DFT results

1. La₆P₄SeS (C2/m): DFT-PBEsol compression modulus 79 GPa
2. KAuS₂ (Pmmm): DFT-PBEsol compression modulus 28 GPa
3. Al₆P₅As (P-4m2): PET-MAD-S 1.6 (machine-learned potential) compression modulus 77 GPa
4. monoclinic hafnia, under 6 GPa: DFT-r2SCAN compression modulus 200 GPa; vs experiment: HfO2 (P21/c): bulk modulus 195 GPa (X-ray diffraction under pressure)
5. Au7Cu (Fm-3m): EAM (force field) compression modulus 165 GPa
6. BGa₃P₃Sb (P3m1): PET-MAD-S 1.6 (machine-learned potential) compression modulus 79 GPa
7. Ti₂Si₃C₅ (P3m1): PET-MAD-S 1.6 (machine-learned potential) compression modulus 187 GPa
8. KNaLi2Te2 (P4mm): PET-MAD-S 1.6 (machine-learned potential) compression modulus 23 GPa
9. ZrCo₂P₂ (P-3m1): MACE-MPA-0 (machine-learned potential) compression modulus 152 GPa
10. Rb₂MgI₂Cl₂ (I4/mmm): MACE-MPA-0 (machine-learned potential) compression modulus 13 GPa
11. Zr₄FeNi (P4/mmm): PET-OMat-S (machine-learned potential) compression modulus 113 GPa
12. ordered Mg₀.₅Zn₀.₅Lu (Fm-3m): MACE-MPA-0 (machine-learned potential) compression modulus 49 GPa
13. CaAuO₂ (C2/m): DFT-r2SCAN compression modulus 105 GPa
14. Sr2MgSe3 (Immm): DFT-PBEsol compression modulus 49 GPa
15. Pt₅Cu (P-62m): DFT-PBEsol compression modulus 262 GPa
16. Ba₃GaO₄F (I4/mcm): DFT-PBEsol compression modulus 84 GPa